Simulation summary

According to r²SCAN, forsterite (Mg2SiO4) (space group Pnma) (remark: without LO-TO splitting) has a maximum zone-center phonon frequency (no LO-TO splitting) of 986 cm-1. Measurements on it find a highest zone-centre phonon of 987 cm⁻¹ (single crystal, infrared reflectivity). According to r2SCAN+rVV10, AuS (space group C2/m) has a vibrational Helmholtz energy A_vib at 50 K of 35 meV atom⁻¹, a vibrational Helmholtz energy A_vib at 100 K of 29 meV atom⁻¹, a vibrational Helmholtz energy A_vib at 200 K of 7 meV atom⁻¹, a vibrational Helmholtz energy A_vib at 298 K of -25 meV atom⁻¹, a vibrational Helmholtz energy A_vib at 600 K of -164 meV atom⁻¹ and a vibrational Helmholtz energy A_vib at 1000 K of -408 meV atom⁻¹. According to r2SCAN + SOC, tetragonal AgCd2AlSe4 (silver cadmium aluminum selenide) (space group I-42m) has a σ/τ at zero doping and T = 900 K of 0.0033 ×10¹⁸ per Ω m s. According to r²SCAN, Y2O2(CO3) (space group Cmcm) has an rms displacement of Y along the a axis at 298 K of 0.067 angstrom, a square root of the b-axis mean-square displacement of Y at 298 K of 0.073 angstrom, an rms displacement of Y along c at 298 K of 0.064 angstrom, an rms displacement of C along the a axis at 298 K of 0.078 angstrom, a square root of the b-axis mean-square displacement of C at 298 K of 0.088 angstrom and an rms displacement of C along c at 298 K of 0.064 angstrom. At the r²SCAN level, tetragonal YAgOTe (space group P4/nmm) (calculated at 300 K) shows an ω at 50% κph accumulation of 120 cm-1 and an ω at 90% κph accumulation of 413 cm-1. At the r2SCAN + SOC level, holes in CdC5ONH5Cl2 (space group C2/c) shows a maximum PF/τ at 300 K of 9.4 ×10¹⁰ W/(m K² s), a maximum PF/τ at 600 K of 12 ×10¹⁰ W/(m K² s) and a maximum PF/τ at 900 K of 11 ×10¹⁰ W/(m K² s). According to HSE06 + SOC, rhombohedral KPd2O3 (potassium palladium oxide) (space group R-3m) has an intrinsic carrier conc. (T = 900 K) of 2.2e+16 cm⁻³. At the r2SCAN+U level, tetragonal SrCrSi4O10 (space group P4/ncc) shows a shortest Si–O bond length of 1.59 angstrom, a shortest Cr–O bond length of 1.99 angstrom and a shortest Sr–O bond length of 2.52 angstrom. According to r²SCAN, tetragonal Cu2ZnSnS4 (copper zinc tin sulfide) (space group I-42m) has an optical dielectric constant of 9.41, an ionic part of the relative permittivity of 2.62, an optical refractive index of 3.07, a birefringence of 0.112, a below-gap reflectance of 0.258 and an electronic contribution to the polarizability of 27.9 Å³ per formula unit. Measurements on Cu2ZnSnS4 (I-4) find a refractive index of 2.817 (at 590.4 nm, 300 K, spectroscopic ellipsometry). Measurements on Cu2ZnSnS4 (I-4) find an electronic permittivity of 7 (room-temperature ellipsometry). According to r²SCAN, benitoite-type KMgP3O9 has a largest squared electromechanical coupling factor for thickness-shear vibration of 0.1 %, a largest effective transverse piezoelectric coefficient of a clamped film of 0.07 C/m² and a largest energy harvesting figure of merit e31,f²/ε of 0.1 GPa. According to HSE06 + SOC, holes in monoclinic ordered HgGeAs0.5P1.5 (space group C2) has a Seebeck coefficient at 900 K and a carrier concentration of 1e+18 cm⁻³ of 168 μV/K, a Seebeck coefficient at 900 K and a carrier concentration of 1e+19 cm⁻³ of 397 μV/K, a Seebeck coefficient at 900 K and a carrier concentration of 1e+20 cm⁻³ of 232 μV/K and a Seebeck coefficient at 900 K and a carrier concentration of 1e+21 cm⁻³ of 107 μV/K. At the r²SCAN level, Cu2ScInO4 (space group P-3m1) (at 600 K) shows a 100 × F_cubic/F_harmonic at classical thermal displacements of 28, a 100 × τ_4ph⁻¹/τ_total⁻¹ for heat-carrying modes of 18 and a coherences' conductivity κC as a percentage of total lattice thermal conductivity of 3. At the r²SCAN level, tetragonal Pt5TlSi (platinum thallium silicide) (space group P4/mmm) shows a vibrational Helmholtz energy A_vib at 50 K of 24 meV atom⁻¹, a vibrational Helmholtz energy A_vib at 100 K of 18 meV atom⁻¹, a vibrational Helmholtz energy A_vib at 200 K of -9 meV atom⁻¹, a vibrational Helmholtz energy A_vib at 298 K of -46 meV atom⁻¹, a vibrational Helmholtz energy A_vib at 600 K of -204 meV atom⁻¹ and a vibrational Helmholtz energy A_vib at 1000 K of -473 meV atom⁻¹. According to r2SCAN+rVV10, orthorhombic La2AgGaSe5 (lanthanum silver gallium selenide) (space group Cmc21) has an average vibrational frequency of the silver atoms of 66 cm-1, an average vibrational frequency of the lanthanum atoms of 102 cm-1, an average vibrational frequency of the gallium atoms of 168 cm-1 and an average vibrational frequency of the selenium atoms of 136 cm-1. According to r2SCAN+rVV10 and r2SCAN, monoclinic Si2Te3S (space group Cm) has a frequency ω of the strongest infrared-active mode of 421 cm-1, an intensity of the strongest infrared line of 977 km/mol, a total intensity of the IR-active modes of 2016 km/mol and a highest polar longitudinal optical phonon frequency of 522 cm-1. At the r²SCAN level, monoclinic K2(H6TeO6)(SeO4) (space group C2/c) shows a specific isochoric heat capacity cv at T = 298 K of 0.657 kJ/(kg K).